Computed values

| Compound | Space group | System | Method | Remark | Result | measured |
|---|---|---|---|---|---|---|
| HfNi2Si2 | I4/mmm | Ru substituting for Hf, 1 in 5 | DFT (r2SCAN) | - | DOS within ~0.4 eV of E_F 0.499 states/eV per atom | - |
| FrLiPo | P4/nmm, #129 | (100)-oriented surface, 7.7 Å slab | hybrid DFT (HSE06) | - | IP 4.2 eV | - |
| TaMoSiC3 | Cm, #8 | - | r2SCAN+D3(BJ)-ATM | - | DOS within ~0.4 eV of E_F 0.449 states/eV per atom | - |
| W2MoVS8 | Imm2, #44 | point defect As_S (site 3 of 4), 1 in every 16 substituted | r2SCAN-L | doubtful: it includes the strain energy of another functional's geometry | ΔE_sub 2.2 eV | - |
| KAuCdS2 | P2/c, #13 | (010)-oriented surface, 10.7 Å slab | hybrid DFT (HSE06) | - | calculated minimum vertical band gap 3.254 eV | - |
| GaSi2GeC3N | Pm, #6 | - | DD-PBE0 | - | calculated VBM–CBM gap 3.4 eV | - |
| Sb2Te3 | C2/m | - | r2SCAN+D3(BJ) | - | G_VRH 19.77 GPa; E_VRH 48.66 GPa; VRH Poisson's ratio 0.230 | Sb2Te3 (R-3m): shear modulus 18 GPa (polycrystal, 300 K, resonant ultrasound), Young's modulus 45 GPa (polycrystal, 300 K, resonant ultrasound) |
| VNbO4 | I-4m2 | - | DFT (r2SCAN) | - | cell parameter a 3.879 angstrom; c-axis length 9.677 angstrom | - |
| TiRuIrSn | I-4m2, #119 | neutral point defect Ru_Ti, calculated in a cell of 32 atoms | DFT (r2SCAN) | - | DOS within ~0.4 eV of E_F 0.357 states/eV per atom | - |
| Hf8Sn | I4/mmm, #139 | (101)-oriented surface, 7.8 Å slab | HISS | doubtful: it includes the strain energy of another functional's geometry | E_surf 2.2 J m-2 | - |
| Co2NiTe6 | P-31m, #162 | two-dimensional (2D) nanosheet, 1-layer-thick film | DFT (LDA) | - | cleavage energy E_cl 0.7 J m-2 | - |
| Sc4SnGeO4 | Cmmm, #65 | - | MACE-MPA-0 (machine-learned potential) | doubtful: the cell and its end members may not have kept one structure | alloy formation enthalpy from the I4/mmm parent compounds Sc2SnO2 and Sc2GeO2 2.346 meV atom⁻¹ | - |
| Pt3TeS2Se3 | Cm | neutral S vacancy (site 2 of 2), 27-atom cell | r2SCAN+D3(BJ) | - | average displacement of first-nearest-neighbor atoms away from the defect site 0.002 angstrom; maximum host-atom displacement 0.107 angstrom | - |
| Th2N2Se | P-3m1 | S substituting for Se, 1 in 6 | DFT (PBEsol) | - | ΔE_sub -0.3 eV | - |
| WMo2SSe5 | Cm, #8 | - | PET-OMAD-S+D3(BJ) (machine-learned potential) | without LO-TO splitting | highest phonon wavenumber at q = 0 (without LO–TO splitting) 397 cm-1 | - |
| Cd4Zn4S5Te3 | P3m1 | neutral Zn vacancy (next to 4 Te), 48-atom cell | DFT (r2SCAN) | - | average displacement of first-nearest-neighbor atoms away from the defect site -0.225 angstrom; maximum host-atom displacement 0.228 angstrom | - |
| Mg3Y | Pm-3m | neutral Mg vacancy, 32-atom cell, Y-rich | LAK | doubtful: it includes the strain energy of another functional's geometry | E_form 1.3 eV | - |
| ordered ZrIn0.5Al0.5 | I4/mmm, #139 | point defect Cd_Al, 1 in every 8 substituted | MS0 | - | DOS within ~0.4 eV of E_F 0.644 states/eV per atom | - |
| Rh3Cu7 | C2/m, #12 | - | DFT (r2SCAN) | - | DOS within ~0.2 eV of E_F 0.881 states/eV per atom | - |
| BaZrIr | P4/nmm, #129 | (100)-oriented surface, 9.3 Å slab | DFT (r2SCAN) | - | E_surf 1.0 J m-2 | - |
| wadsleyite-type Zn2SiO4 | - | point defect S_O (site 1 of 4), 1 in every 16 substituted | r2SCAN+rVV10 | doubtful: it includes the strain energy of another functional's geometry | ΔE_sub 4.5 eV | - |
| In3Sn5 | Pmmm | - | DFT (PBEsol) | - | DOS within ~0.4 eV of E_F 0.507 states/eV per atom | - |
| orthorhombic GeS | Pnma | - | LDA (VWN) | - | calculated minimum vertical band gap 0.999 eV | smallest direct gap 1.59 eV (single crystal, 295 K, photoreflectance) |
| SnPt3S4Se4 | Cm, #8 | two-dimensional (2D) nanosheet, 1-layer-thick film | PET-OMat-S+D3(BJ) (machine-learned potential) | - | enthalpy of formation -0.3 eV per atom | - |
| TaNiP | Pnma, #62 | (010)-oriented surface, 5.3 Å slab | r2SCAN+rVV10 | - | E_surf 2.7 J m-2 | - |
| Nb3MnS6 | P6322 | Cd substituting for Mn, 1 in 4 | DFT (PBEsol) | - | ΔE_sub 0.4 eV | - |
| HfPtSe2Te2 | - | neutral point defect Pt_Hf in a sheet, 36-atom cell, chemical potentials of the pure elements | DFT (LDA) | doubtful: it includes the strain energy of another functional's geometry | E_form 2.1 eV | - |
| KAlTe2 | C2/c | - | DFT (PBEsol) | - | V/N 36 A^3/atom | - |
| SrCu2SiS4 | I-42m, #121 | (100)-oriented surface, 9.2 Å slab | r2SCAN+SOC | doubtful: it includes the strain energy of another functional's geometry | E_surf 0.4 J m-2 | - |
| Sc2Te3 | R-3, #148 | - | DFT (PBEsol) | - | enthalpy of formation -1.2 eV per atom | - |
| Ba2Ag2AsSb | P-6m2 | (11-20) surface, 9.4 Å film | SG4 | - | calculated minimum vertical band gap 0.543 eV | - |
| Hf5RuRh4 | - | (110) slab, thickness ~9 Å, Co replacing the outermost Rh atoms | DFT (r2SCAN) | - | DOS within ~0.2 eV of E_F 0.560 states/eV per atom | - |